Simulation summary

When Al₃PAs₂ (space group Cc) is calculated with PET-OMAD-S (machine-learned potential), the speed of sound (longitudinal, polycrystalline) is 6.096 km/s, the shear sound speed (polycrystalline) is 3.377 km/s and the θD^el is 399.6 K.

We ran optB88-vdW on WP (space group P6̄m2) and found that its C13 is 160.5 GPa, its C33 is 495.9 GPa and its C44 is 160.4 GPa.

When In₄CuZnO₈ (space group F4̄3m) is calculated with PBE+D3(BJ) (remark: doubtful: it includes the strain energy of another functional's geometry), the ΔEf is -1.38 eV atom⁻¹.

We ran PET-OMat-S (machine-learned potential) on PdCo₂Mn (space group P4mm) (under uniaxial strain of +2% in the [110] direction) and found that its V/N is 12.9 Å^3/atom.

Experiment gives GaCuO2 (Pna21) a volume of 11.90 Å³/atom (293 K, diffraction). When β-GaCuO₂ is calculated with DFT (PBEsol), the V/N is 11.7 Å^3/atom.

We ran DFT (PBE) on VNaSe₂ (space group R3̄m) and found that its net magnetic moment μ is 0.50 Bohr magnetons per atom.

When Al₄PtCoCu₂ (space group Cmmm) (under biaxial strain of +2% in the (100) plane, other dimensions fixed) is calculated with DFT (PBEsol), the net magnetic moment μ is 0.07 Bohr magnetons per atom.

We ran rigid-ion Morse (force field) on cubic SnSrO₃ (space group Pm3̄m) and found that its energy relative to the Imma phase is 3.84 meV per atom.